{"compound": "hexagonal KSnAs", "space_group": "P6_3mc, no. 186", "system": "+2% biaxial strain in the (10-10) plane", "method": "PET-MAD-S 1.6 (machine-learned potential)", "strain energy per atom [meV per atom]": 4.163, "mean in-plane stress σ∥ (positive = tensile) [GPa]": 1.026}
{"compound": "tetragonal ordered LuW0.5Mo0.5", "space_group": "P4mm, no. 99", "system": "-3% biaxial strain in the (100) plane", "method": "LAK", "DOS within ~0.2 eV of EF [states/eV per atom]": 0.667, "Fermi velocity averaged over the Fermi surface [10⁵ m/s]": 3.827}
{"compound": "monoclinic TlCuTiSe3", "space_group": "P2_1/m, no. 11", "method": "PET-OMAD-S (machine-learned potential)", "remark": "without LO-TO splitting", "maximum zone-center phonon frequency (no LO-TO splitting) [cm⁻¹]": 291}
{"compound": "cubic Mn3Ga", "space_group": "Fm-3m", "method": "PBEsol", "DOS within ~0.2 eV of EF [states/eV per atom]": 1.111, "Fermi velocity averaged over the Fermi surface [10⁵ m/s]": 1.515, "maximum atom-resolved spin moment [Bohr magnetons]": 2.593, "MAE per atom (> 0 for easy axis) [meV per atom]": 0.000, "K_MCA (> 0 for an easy axis) [MJ/m³]": 0.000, "mL (most magnetic element) [Bohr magnetons]": 0.024, "experiment": "Mn3Ga (D0_22, I4/mmm): magnetic anisotropy constant 1 MJ/m³ (298 K); Mn3Ga (I4/mmm): ordered moment 2 μB (powder, for Mn, neutron diffraction)"}